WC predicts that SrSnSSe in Pmm2 has an energy of formation of -1.4 eV/atom.
v2-sregTM gives Pt₄CrV in Pmmm, No. 47 (+3% uniaxial strain along [010]) a net moment of 0.3 μB/atom.
DFT (PBEsol) gives SnLaSbS₆ in P312, No. 149 a lowest optical phonon at the zone centre (negative if imaginary) of 54.38 cm⁻¹.
r2SCAN+rVV10 gives ordered GeS₀.₂₅Se₀.₂₅Te₀.₅ in Pm, No. 6 an energy of formation of -0.1 eV/atom.
MACE-MPA-0 (machine-learned potential) gives Nb₂TiC₂ in R3̄m, No. 166 a volume of 12 Å³/atom.
r2SCAN meta-GGA gives BeHgSn2As4 in I-42m an energy of formation of -0.1 eV/atom.
r2SCAN meta-GGA gives TaTiP in Pmmn, No. 59 (on the lattice of TiVP) a density of states within about 0.2 eV of the Fermi level of 0.444 states/eV per atom.
PET-MAD-S 1.6 (machine-learned potential) gives LaScO3 in P-6m2 an elastic constant C44 of 23.33 GPa, a Poisson's ratio (Hill average) of 0.346, a longitudinal speed of sound in a polycrystal of 6.359 km/s, a transverse speed of sound in a polycrystal of 3.086 km/s and an elastic Debye temperature of 390.0 K.
BEEF-vdW predicts that Ga₂ScZr₆C₃ in C2/m, No. 12 has a density of states within about 0.4 eV of the Fermi level of 0.823 states/eV per atom.
MACE-MPA-0 (machine-learned potential) gives zinc-blende AlAs in F4̄3m, No. 216 (+1% biaxial strain in the (111) plane) an energy relative to the unstrained cell of 2.380 meV/atom and a mean in-plane stress, positive in tension of 1.611 GPa.
DFT (PBEsol) predicts that Mo₂N in R3̄m, No. 166 (at 2 GPa) (remark: without LO-TO splitting) has a top optical phonon of 641 cm-1.
HSE06 hybrid DFT predicts that GaB₂NP₂ in P3m1, No. 156 (on the lattice of GaB2NAs2) has a calculated band gap of 1.5 eV.
r2SCAN meta-GGA gives ordered In₀.₆Ga₀.₂Al₀.₂As in R3m, No. 160 an energy of formation of -0.4 eV/atom.
r2SCAN-L predicts that Mo6Ge2P in P-62m (on the lattice of V6Ge2P) has a density of states within about 0.2 eV of the Fermi level of 0.625 states/eV per atom.
MVS gives SnCdCuAgSeS₃ in P1, No. 1 (-3% biaxial strain in the (010) plane) a calculated smallest direct gap of 0.862 eV.
HSE06 hybrid DFT predicts that Cr4Mg in P-1 has a volume of 13 Å³/atom.
PBEsol0 predicts that GaCuSeTe in I2₁2₁2₁, No. 24 (+1.6% biaxial strain in the (100) plane) has a calculated band gap of 1.6 eV. Measurements on GaCuSeTe (I-42d) find a band gap of 1.4 eV (film, optical transmittance and reflectance).
r2SCAN meta-GGA predicts that Ag₄ScHf₃ in I4mm, No. 107 has an energy of formation of -0.1 eV/atom.
r2SCAN meta-GGA predicts that Al₂B₃P₄As in R3m, No. 160 has a volume of 15 Å³/atom.
rev-vdW-DF2 gives cubic CdS in F4̄3m, No. 216 (remark: without LO-TO splitting) a top optical phonon of 227 cm-1. When CdS (F-43m) is measured, the highest zone-centre phonon is 246 cm⁻¹ (film, 4.1 nm, 100 K, in situ resonant Raman).
HSE06+D3(BJ) predicts that SnZrS₃Te in P3m1, No. 156 has a volume of 24 Å³/atom.
LDA+U predicts that GaVF₆ in R3̄, No. 148 has a largest spin moment on one atom of 1.845 μB.
DFT (PBEsol) gives Al₅ScN₆ in P4̄m2, No. 115 a static permittivity of 9.
r2SCAN meta-GGA gives B₂S₃ in Cmc2₁, No. 36 a density of 2.723 g/cm³, a mean distance to the nearest neighbour of 1.897 Å, a lattice constant a of 9.583 Å, a lattice constant b of 5.671 Å, a lattice constant c of 5.288 Å and a mean distance from the S site to its first shell of neighbours of 1.936 Å. Experimentally, B2S3 (monoclinic, P21/c) has a density of 1.93 g/cm³.